Simulation summary

2H-tungsten(IV) telluride, Ru_W, 1 in 8
functional: DFT-HSE06
calculated widest gap near the Fermi level: 0.679 eV
calculated gap between filled and empty levels: 0.679 eV
expt.: WTe2 (1T'): band gap = 0.06 eV (monolayer, film, epitaxial, approximate, spin-orbit gap, STS and ARPES)

tetragonal LuSi₂NbO₈ (I4̄), Sb_Si (site 2 of 2), 1 in 8
functional: DSH
calculated widest gap near the Fermi level: 3.969 eV
calculated gap between filled and empty levels: 0.000 eV
net spin moment of the cell: 1 μB
largest spin moment on one atom: 0.158 μB

trigonal Ba₃CaTa₂O₉ (barium calcium tantalate) (P3̄m1), Nb_Ta, 1 in 6
functional: DFT-PBEsol
calculated widest gap near the Fermi level: 3.201 eV
calculated gap between filled and empty levels: 3.201 eV

monoclinic Mo₂Zn₃O₉ (P2₁/m), Fe_Mo (site 2 of 2), 1 in 4
functional: DFT-HSE06
calculated widest gap near the Fermi level: 2.706 eV
calculated gap between filled and empty levels: 2.706 eV
net spin moment of the cell: 2 μB
largest spin moment on one atom: 1.542 μB

tetragonal Al₆PAs₅ (P4̄m2), neutral V_Al (site 3 of 3), 48-atom cell
functional: PBEsol+D3
remark: doubtful: the cell, or its vacuum, may be too small for this result
calculated widest gap near the Fermi level: 0.707 eV

cotunnite hafnium(IV) oxide, W_Hf, 1 in 8
functional: DFT-HSE06
remark: doubtful
calculated widest gap near the Fermi level: 2.182 eV
expt.: undoped HfO2 (monoclinic, P21/c): band gap = 5.8 eV

alpha-tellurium(IV) oxide
functional: RS-DDH
calculated widest gap near the Fermi level: 4.604 eV
calculated gap between filled and empty levels: 4.604 eV
expt.: optical gap = 3.75 eV (α)

cubic TlLiCs₂Cl₆ (Fm3̄m), Na_Li, 1 in 4
functional: DFT-HSE06
calculated widest gap near the Fermi level: 3.373 eV
calculated gap between filled and empty levels: 2.917 eV

orthorhombic MnMg₂CaSe₄ (Fmmm), neutral V_Mn, 32-atom cell
functional: DFT-HSE06
calculated widest gap near the Fermi level: 1.312 eV
calculated gap between filled and empty levels: 0.197 eV
net spin moment of the cell: 3 μB
largest spin moment on one atom: 4.521 μB

zircon (ZrSiO₄), Ce_Zr, 1 in 6
functional: DFT-PBEsol
calculated widest gap near the Fermi level: 2.077 eV
calculated gap between filled and empty levels: 2.077 eV
expt.: undoped ZrSiO4 (body-centred tetragonal, I41/amd): band gap = 6.5 eV (approximate experimental value)

cubic CdFrCl₃ (Pm3̄m)
functional: r2SCAN+rVV10
calculated widest gap near the Fermi level: 2.471 eV
calculated gap between filled and empty levels: 2.471 eV

In6AlP6Sb (R3m), neutral Sb-on-P antisite (site 6 of 6), 42-atom cell
functional: PBE0
calculated widest gap near the Fermi level: 0.659 eV
calculated gap between filled and empty levels: 0.659 eV

rhombohedral barium bismuth oxide, As_O, 1 in 18
functional: PBEsol+D3
remark: doubtful
calculated widest gap near the Fermi level: 0.380 eV

cubic MnMgRb₂F₆ (Fm3̄m)
functional: DFT-HSE06
calculated widest gap near the Fermi level: 5.897 eV
calculated gap between filled and empty levels: 5.897 eV
largest spin moment on one atom: 4.476 μB

monoclinic KBPO₄F (Cc), Al_B, 1 in 6
functional: DFT-r2SCAN
remark: doubtful: the cell isn't fully relaxed
calculated widest gap near the Fermi level: 6.724 eV
calculated gap between filled and empty levels: 6.724 eV

rhombohedral BiMgO₃ (R3̄), neutral Liᵢ, 70-atom cell
functional: DFT-r2SCAN
remark: doubtful: the run may have ended in a false, metastable or unconverged electronic or spin state
calculated widest gap near the Fermi level: 1.194 eV

cubic C (carbon) (Fd3̄m), neutral Oᵢ, 54-atom cell
functional: mBJ
calculated widest gap near the Fermi level: 4.750 eV
calculated gap between filled and empty levels: 4.750 eV
expt.: undoped C (diamond, Fd-3m): band gap = 5.3 eV (300 K)

rhombohedral GaMn₂InO₆ (R3), Cl_O (3-fold site), 1 in 24
functional: DFT-HSE06
calculated widest gap near the Fermi level: 1.405 eV
calculated gap between filled and empty levels: 1.405 eV
net spin moment of the cell: 33 μB
largest spin moment on one atom: 4.321 μB

tetragonal AlZn₂CuTe₄ (I4̄2m), Pb_Al, 1 in 5
functional: SOGGA
calculated widest gap near the Fermi level: 0.659 eV
calculated gap between filled and empty levels: 0.000 eV

RbKMg2H6 (P4/mmm), Ba substituting for K, 1 in 4
functional: DFT-HSE06
calculated widest gap near the Fermi level: 3.176 eV
calculated gap between filled and empty levels: 0.000 eV

monoclinic InScN₂ (C2/c), Sn_In, 1 in 8
functional: DFT-HSE06
calculated widest gap near the Fermi level: 2.190 eV
calculated gap between filled and empty levels: 0.000 eV

monoclinic USb₂O₆ (C2/m), neutral V_O (next to 1 Sb), 36-atom cell
functional: DD-r2SCANH
remark: doubtful
calculated widest gap near the Fermi level: 1.631 eV

monoclinic Li₂Cs₃Br₅ (Cm)
functional: BEEF-vdW
calculated widest gap near the Fermi level: 4.635 eV
calculated gap between filled and empty levels: 4.635 eV

tetragonal RbCs₃Te₂ (P4̄m2)
functional: HSE12s
calculated widest gap near the Fermi level: 2.444 eV
calculated gap between filled and empty levels: 2.444 eV

monoclinic Al₃InP₂As₂ (Pm)
functional: DFT-HSE06
calculated widest gap near the Fermi level: 1.712 eV
calculated gap between filled and empty levels: 1.712 eV

tetragonal ZnHg₆CdS₈ (P4̄2m)
functional: DFT-r2SCAN
calculated widest gap near the Fermi level: 0.295 eV
calculated gap between filled and empty levels: 0.295 eV

Dion–Jacobson Nb₃Ba₂CsO₁₀, neutral V_O (site 4 of 4), 32-atom cell
functional: DD-r2SCANH
remark: doubtful: the moment doesn't fit the electron count, so bands are partly filled on this k-mesh
calculated widest gap near the Fermi level: 2.101 eV
calculated gap between filled and empty levels: 0.000 eV
net spin moment of the cell: 1 μB
largest spin moment on one atom: 0.161 μB
expt.: undoped Nb3Ba2CsO10 (P4/mmm): band gap = 3.25 eV (powder, diffuse reflectance)

AgBC4N4 (P-43m), As substituting for C, 1 in 16
functional: DD-RSH-CAM
remark: doubtful: a hybrid seldom loses a moment, so this one has probably kept a false state from its start
calculated widest gap near the Fermi level: 3.928 eV
calculated gap between filled and empty levels: 0.000 eV
net spin moment of the cell: 0.000 μB
largest spin moment on one atom: 0.306 μB

trigonal ZnCdMgSe₃ (P3m1), As_Se (next to 1 Cd and 3 Mg), 1 in 12
functional: DFT-HSE06
calculated widest gap near the Fermi level: 1.502 eV
calculated gap between filled and empty levels: 0.000 eV
net spin moment of the cell: 1 μB
largest spin moment on one atom: 0.318 μB

monoclinic Cd₃PbS₄ (Pm), neutral V_Cd (site 1 of 3), 32-atom cell
functional: DSH
remark: doubtful
calculated widest gap near the Fermi level: 1.193 eV

Cu2HgSnS4 (I-42m), P substituting for Hg, 1 in 4
functional: DFT-HSE06
calculated widest gap near the Fermi level: 0.331 eV
calculated gap between filled and empty levels: 0.000 eV
expt.: undoped Cu2HgSnS4 (I-42m): band gap = 0.9 eV (powder, diffuse reflectance)

tetragonal Li₂TiF₆ (lithium hexafluorotitanate) (P4₂/mnm)
functional: DFT-HSE06
calculated widest gap near the Fermi level: 6.819 eV
calculated gap between filled and empty levels: 6.819 eV